First-principles data

WSSe (space group P-6m2) ((0001) in-plane biaxial strain of +1%) was studied in GFN1-xTB (tight binding), where its calculated band-gap energy equals 1.1 eV. Measurements on WSSe (P3m1) find an optical gap of 1.84 eV (film, 1 layer, photoluminescence band centre).
Lu$_{2}$Bi$_{2}$AsCl (space group P3m1) (pressurized to 4 GPa) was studied in PBE+D3(BJ), where its density of states within about 0.4 eV of the Fermi energy equals 0.623 states/eV per atom.
TiCo (space group Pm-3m) was studied in r²SCAN (remark: not the ground state; doubtful), where its net magnetic moment μ equals 0.4 μB per atom.
Within GGA-PBE, rock-salt hafnium(IV) carbide is found to have a compression modulus of 241 GPa. In experiments on HfC (Fm-3m), the bulk modulus is 241 GPa (298 K).
Hf$_{2}$ZrTiO$_{8}$ (space group Cmmm) ((010)-plane biaxial strain: +2.4%, cell clamped out of plane) was studied in GGA-PBEsol, where its E$_{strained}$ − E$_{unstrained}$ equals 23.59 meV/atom and its average in-plane stress (tensile positive) equals 12.88 GPa.
Within MACE-MPA-0+D3(BJ) (machine-learned potential), Sc2InGaS6 (space group P-3m1) is found to have a heat of formation of -1.2 eV per atom.
PdAu (space group R-3m) ((0001) in-plane biaxial strain of +2.25%) was studied in revPBE, where its density of states within about 0.2 eV of the Fermi energy equals 0.635 states/eV per atom, its Fermi-surface average of v$_{F}$ equals 4.880 10⁵ m/s, its E$_{strained}$ − E$_{unstrained}$ equals 10.63 meV/atom and its average in-plane stress (tensile positive) equals 4.150 GPa.
Within Stillinger-Weber (force field), Cd$_{5}$ZnS$_{3}$Se$_{3}$ (space group P3m1) ((0001) in-plane biaxial strain of +0.5%) is found to have an E$_{strained}$ − E$_{unstrained}$ of 0.507 meV/atom and an average in-plane stress (tensile positive) of 0.639 GPa.
Within r²SCAN, rock-salt zinc monoxide (remark: doubtful: it includes the strain energy of another functional's geometry) is found to have an E − E$_{WZ}$ of 104.0 meV/atom.
Na$_{2}$TaNbO$_{6}$ (space group C2/c) was studied in MACE-MPA-0 (machine-learned potential), where its V/N equals 14 Å³/atom.
Ge$_{2}$CO$_{6}$ (space group C2) ((001) in-plane biaxial strain of +1.6%) was studied in HSE06@PBE, where its calculated E$_{g}$ (direct) equals 5.698 eV.
Mo$_{3}$Ru$_{6}$Ni (space group P3m1) (+0.5% uniaxial strain parallel to [1-100]) was studied in GGA-PBEsol, where its V/N equals 14 Å³/atom.